Calculated properties

At the DFT-PBE level, M'-yttrium tantalate (P2/c, #13) (-0.75% (001) biaxial strain) shows an average volume per atom of 12.4 A^3/atom. Experimentally, unstrained YTaO4 (P2/c) has a volume of 12.22 Å³/atom (diffraction).

At the DFT-r2SCAN level, orthorhombic In3Sb (Pmm2, #25) (-1.2% (100) biaxial strain) shows an average volume per atom of 27.3 A^3/atom.

According to HSE06@PBE, Sr2CaMoO6 (Fm-3m) (on the lattice of Ba2CaMoO6) has a theoretical energy band gap of 3.85 eV. As measured, unstrained Sr2CaMoO6 (P21/c) has a band gap of 2.7 eV (powder, diffuse reflectance).

At the RPBE level, Cu2AgZn (Fm-3m) shows a D(E) averaged from about 0.2 eV below to about 0.2 eV above EF of 0.297 states/eV per atom and an average Fermi velocity of 12.19 10⁵ m/s.

According to LDA (VWN), rhombohedral CuPTe2 (R-3m, #166) (remark: doubtful) has an average Fermi velocity of 9.067 10⁵ m/s.

According to PET-OMat-S (machine-learned potential), rhombohedral Ru3Ta3Nb2 (R-3m, #166) (under 3 GPa pressure) has an average volume per atom of 16.7 A^3/atom.

According to PBE+D3(BJ), Hf2S2TeSe (P3m1) (+1.2% biaxial strain in the (0001) plane) has a lattice strain perpendicular to the (0001) planes of -0.519 %.

At the WC level, trigonal Ti2HfC3 (P-3m1, #164) shows an average volume per atom of 10.8 A^3/atom.

According to DFT-r2SCAN, trigonal SnZn4MgO6 (P3m1, #156) (remark: doubtful: it includes the strain energy of another functional's geometry) has a heat of formation of -1.68 eV atom⁻¹.

At the DFT-PBEsol level, cubic PbTiO3 (Pm-3m) (at 7.5 GPa) shows an average volume per atom of 11.6 A^3/atom. When PbTiO3 (P4mm) at ambient pressure is measured, the volume is 12.68 Å³/atom (298 K, diffraction).

At the PET-OMat-S (machine-learned potential) level, cubic In2CuO4 (Fd-3m, #227) shows an average volume per atom of 13.2 A^3/atom. Experimentally, In2CuO4 (I4/mmm) has a volume of 13.51 Å³/atom (diffraction).

According to DFT-PBEsol, rhombohedral NiCo2Ru2 (R3m, #160) has a heat of formation of 0.16 eV atom⁻¹.